According to r2SCAN+SOC, BaGa4Si3 (barium gallium silicide) (space group P4/mmm) (lattice fixed to that of BaGa4Al3) has a calculated bandgap of 0.00 eV.
According to r2SCAN+rVV10, AlSiS (space group R-3m) (-0.75% biaxial strain in the (0001) plane) has a V/N of 21.1 Å^3/atom.
At the DFT-r2SCAN level, ZrAuGe2 (space group P4/mmm) shows a Fermi-surface average of vF of 6.670 10⁵ m/s.
According to DFT-PBEsol, the Sc-Pt-Ga compound ScPtGa (space group P-6m2) has a V/N of 16.7 Å^3/atom.
At the PET-OMAD-S (machine-learned potential) level, PdTe2 (space group P-3m1) shows a V/N of 23.8 Å^3/atom. In experiments on PdTe2 (P-3m1), the volume is 23.90 Å³/atom (113 K, diffraction).
According to WC, CaCu3B2 (calcium copper boride) (space group P6/mmm) has a DOS near EF (about ±0.2 eV) of 0.539 states/eV per atom.
At the PBEsol+DMFT level, ordered Hf0.25Ti0.75S0.75Se1.25 (space group Pm) shows a maximum long-time d-shell magnetic moment in the paramagnetic phase of 0.055 μ_B, a largest equal-time local magnetic moment of any d shell of 1.461 μ_B and a QP mass enhancement of 1.090.
At the PBEsol+D3(BJ) level, HgO (mercury oxide) (space group R3m) (lattice fixed to that of CdO) shows a DOS near EF (about ±0.2 eV) of 0.111 states/eV per atom.
At the DFT-HSE06 level, ordered Cs1.5Rb0.5AuP (space group Pm) shows a calculated bandgap of 1.35 eV.
At the DFT-r2SCAN level, Cu2GeSTe2 (space group Imm2) shows a lattice parameter along the a axis of 4.182 Å, a b of 12.25 Å, a cell length c of 5.568 Å, a ρ_calc of 5.671 g/cm^3, an average nearest-neighbour interatomic distance of 2.386 Å and a shortest Cu–X distance (X in the first shell) of 2.263 Å.
According to B1WC, AlSe (aluminum selenide) (space group C2/m) has a calculated direct band gap of 2.899 eV.
According to DFT-HSE06, LuCoIrGe2 (lutetium cobalt iridium germanide) (space group I-4m2) has a min. optical phonon freq. at Γ (imag. as negative) of 97.02 cm⁻¹.
According to SG4, Cu2TiAs2 (space group P-3m1) (on the lattice of Cu2HfAs2) (remark: without LO-TO splitting) has a highest Γ-point phonon frequency of 214 cm⁻¹.
According to DFT-HSE06, the Ti-Ni-Rh compound Ti3NiRh2 (space group P4/mmm) has a DOS near EF (about ±0.2 eV) of 0.695 states/eV per atom.
According to optB88-vdW, La2PdCuGe2 (lanthanum palladium copper germanide) (space group P-6m2) (under uniaxial strain of +2.4% in the [1-100] direction) has a DOS near EF (about ±0.2 eV) of 0.623 states/eV per atom.
At the DFT-PBEsol level, the Sr-Zn-Ag compound SrZn3Ag2 (space group P6/mmm) shows a DOS near EF (about ±0.2 eV) of 0.482 states/eV per atom, a Drude ħω_p (rms average over x, y and z) of 6.587 eV, a basal-plane Drude plasma energy ħω_p of 6.269 eV, an unscreened plasma frequency along c of 7.181 eV, a bulk resistivity × MFP, directional mean of 10.32 10⁻¹⁶ Ω m² and a basal-plane resistivity scaling figure of merit (ρ0λ) of 10.90 10⁻¹⁶ Ω m².
According to DFT-PBEsol, TiNbSi2 (titanium niobium silicide) (space group Immm) (lattice fixed to that of TiVSi2) has a mean free path le of conduction electrons at 300 K of 5.423 nm.
At the HSE12s level, AuPbTeF (space group P4/nmm) (P = 6 GPa) shows a calculated direct band gap of 1.568 eV.
According to DFT-r2SCAN, Cu2In (space group C2/c) (+1.2% biaxial strain in the (010) plane) has a DOS near EF (about ±0.2 eV) of 0.269 states/eV per atom, an E(ε) − E(0) of 2.183 meV/atom and an average in-plane stress (tensile positive) of 1.760 GPa.
At the DFT-r2SCAN level, Ag4SnSb (silver tin antimonide) (space group P4/mmm) shows an E_f of 0.10 eV atom⁻¹.
At the PET-OMAD-S (machine-learned potential) level, CaCdCu4O6 (space group Pmm2) (+3% biaxial strain in the (100) plane) shows a V/N of 12.4 Å^3/atom.
At the TM level, AlB3Sb4 (space group R3m) shows a DOS near EF (about ±0.2 eV) of 0.115 states/eV per atom.
At the DFT-PBEsol level, ordered SrRu2Si1.5Ge0.5 (space group Amm2) (P = 7.5 GPa) shows a min. optical phonon freq. at Γ (imag. as negative) of 123.5 cm⁻¹.
At the DFT-PBEsol level, FeB-type HfSi shows a DOS near EF (about ±0.2 eV) of 0.221 states/eV per atom and an energy relative to the Cmcm phase of -2.15 meV/atom.